r2SCAN+rVV10 run on C8H6N2O (space group P21/c) finished: m*_DOS (electrons) = 6.9 m₀, conduction band effective density of states Nc at room temperature = 4.5e+20 per cm³, splitting between the lowest and second-lowest conduction bands = 0.00 eV, hole effective mass = 17 m₀, hole density-of-states effective mass = 13 m₀, effective density of states for holes at room temperature = 1.2e+21 per cm³
r2SCAN meta-GGA run on Ni6AlSi (space group P4/mmm) finished: average QTAIM atomic volume of Ni = 11.6 Å3, average QTAIM atomic volume of Al = 5.0 Å3, average QTAIM atomic volume of Si = 10.7 Å3
r2SCAN meta-GGA run on Mg3Ga2 intermetallic (space group Immm) finished: ratio of absorption cross-section to particle volume for a small sphere suspended in water at wavelengths of 400 to 700 nm = 7.8 μm²/μm³, ratio of absorption cross-section to particle volume for a small sphere suspended in water at wavelengths of 700 to 1350 nm = 3.8 μm²/μm³
r2SCAN meta-GGA run on barium yttrium ruthenium oxide Ba2YRuO6 (space group Fm-3m) finished: mean atomic volume = 14.6 Å³ per atom [lab value: volume = 14.50 Å³/atom (diffraction)]